DFT results

When KZn2BSe3Cl2 (space group R32) is calculated with r2SCAN+D3(BJ)-ATM, the volume is 25.7 Å³ per atom.
We ran DFT-PBEsol on MgCd2Sn (space group P4/mmm) (on the lattice of MgAg2Sn) (remark: without LO-TO splitting) and found that its highest zone-center phonon is 240 cm⁻¹.
We ran DFT-PBEsol on CoNiCuGa2 (space group P3m1) (remark: without LO-TO splitting) and found that its highest zone-center phonon is 304 cm⁻¹.
When Ga3AlPAs3 (space group Amm2) is calculated with GFN1-xTB (tight binding), the lowest optical phonon at the zone centre (negative if imaginary) is 47.06 cm⁻¹.
We ran DFT-HSE06 on δ-Pd2Al3 (space group P-3m1) and found that its lowest optical phonon at the zone centre (negative if imaginary) is 148.4 cm⁻¹.
When BaSrAl4O8 (space group P-31m) is calculated with MACE-MPA-0 (machine-learned potential), the shear modulus (Hill average) is 47.60 GPa, the Young's modulus (Hill average) is 122.1 GPa, the elastic constant C11 is 178.9 GPa, the elastic constant C12 is 81.96 GPa, the elastic constant C13 is 45.97 GPa and the elastic constant C33 is 149.4 GPa.
We ran DFT-PBEsol on Co3Al (space group Fm-3m) and found that its magnetic moment is 0.98 μB per atom.
We ran DFT-PBEsol on B4N3P (space group P3m1) (remark: without LO-TO splitting) and found that its highest zone-center phonon is 1121 cm⁻¹.
When TiMnRhSi (space group F-43m) is calculated with HISS, the calculated band gap is 1.64 eV.
In the lab, BaSiF6 (R-3m) shows a volume of 13.08 Å³/atom (diffraction). When BaSiF6 (space group Fm-3m) is calculated with DFT-PBEsol, the volume is 19.4 Å³ per atom.
Experimentally, unstrained Mg3BN3 (P63/mmc) has a volume of 12.46 Å³/atom (diffraction). We ran DFT-PBEsol on hexagonal Mg3BN3 (-2% (0001) biaxial strain) and found that its volume is 12.0 Å³ per atom.
When Li3SbS4 (space group P-43m) is calculated with LDA+SOC, the calculated smallest direct gap is 1.207 eV.
We ran r2SCAN+SOC on CsNaIn2Br4 (space group P2/m) and found that its electron effective mass is 0.50 electron masses.
When NbPt2 (space group Immm) (+1% [010] uniaxial strain) is calculated with CHGNet 0.3.0 (machine-learned potential) (remark: doubtful: it relaxed to a cell whose proportions differ from the given one's by over 8%; without LO-TO splitting), the highest zone-center phonon is 115 cm⁻¹.
When Ca3SnTe4 (space group Pm-3m) is calculated with DFT-PBEsol, the formation energy is -1.29 eV per atom.
When Zn (space group R-3m) is calculated with DFT-PBEsol, the resistivity times mean free path, ρλ (in the basal plane) is 7.118 10⁻¹⁶ Ω m² and the resistivity times mean free path, ρλ (along c) is 6.739 10⁻¹⁶ Ω m².
When BaCa2PAs (space group P4mm) is calculated with DFT-r2SCAN (remark: doubtful), the hole mass (harmonic mean over directions) is 1.624 m_e.
We ran TASK on Na2CdPbO4 (space group I-42m) (remark: doubtful) and found that its hole mass (harmonic mean over directions) is 1.756 m_e.
We ran HISS on SrCaSb4 (space group P-1) (-1% (001) biaxial strain) and found that its volume is 30.6 Å³ per atom.
When BaN2 (space group I4/mmm) is calculated with DFT-r2SCAN, the density of states within about 0.2 eV of the Fermi level is 0.573 states/eV per atom, the mean Fermi velocity is 5.311 10⁵ m/s, the shear modulus (Hill average) is 27.56 GPa, the Young's modulus (Hill average) is 72.29 GPa, the elastic constant C11 is 84.16 GPa and the elastic constant C12 is 62.99 GPa.
When Ti4TaRh3 (space group P4/mmm) is calculated with r2SCAN+rVV10, the formation energy is -0.63 eV per atom.
As measured, NaNO2 (Imm2) has a volume of 13.83 Å³/atom (diffraction). When ferroelectric NaNO2 is calculated with rVV10, the volume is 12.9 Å³ per atom.
When Sc2AlN3 (space group I4/mmm) is calculated with PET-MAD-S 1.6 (machine-learned potential), the volume is 10.4 Å³ per atom.
We ran DFT-PBEsol on La2Au (space group R-3m) (at the lattice parameters of La2Rh) (remark: doubtful: it relaxed to a cell whose proportions differ from the given one's by over 8%) and found that its density of states within about 0.2 eV of the Fermi level is 1.075 states/eV per atom, its mean Fermi velocity is 3.506 10⁵ m/s, its Drude plasma energy (mean over directions) is 3.967 eV, its Drude plasma energy (in the basal plane) is 3.827 eV, its Drude plasma energy (along c) is 4.234 eV and its resistivity times mean free path, ρλ (mean over directions) is 13.64 10⁻¹⁶ Ω m².
When Ga3AsSb2 (space group P3m1) is calculated with rSCAN, the density of states within about 0.2 eV of the Fermi level is 0.020 states/eV per atom.
We ran DFT-PBEsol on Cs6OTe2 (space group P-3m1) (remark: without LO-TO splitting) and found that its highest zone-center phonon is 219 cm⁻¹.
We ran DFT (LDA) on Ba2In3Ge (space group R-3m) and found that its lowest optical phonon at the zone centre (negative if imaginary) is 51.29 cm⁻¹.
We ran SCAN on NbRh2 (space group Fd-3m) and found that its volume is 15.2 Å³ per atom.
Experimentally, Te (P3221) at ambient pressure has a volume of 33.77 Å³/atom (diffraction). We ran r2SCAN+D3(BJ) on Te (space group P3_121) (P = 0.5 GPa) and found that its volume is 33.4 Å³ per atom.
We ran PET-OMat-S (machine-learned potential) on Pt6AuSb (space group Fm-3m) (remark: without LO-TO splitting) and found that its highest zone-center phonon is 172 cm⁻¹.
When Sr2RuRhGe2 (space group P-4m2) is calculated with DFT-PBEsol, the lattice constant a is 4.264 Å, the lattice constant c is 7.442 Å, the density is 6.437 g/cm³ and the mean distance to the nearest neighbour is 2.709 Å.
When K3AlP2 (P-1) is measured, the volume is 29.67 Å³/atom (diffraction). We ran PET-OMAD-S (machine-learned potential) on K3AlP2 (space group Ibam) and found that its volume is 28.3 Å³ per atom.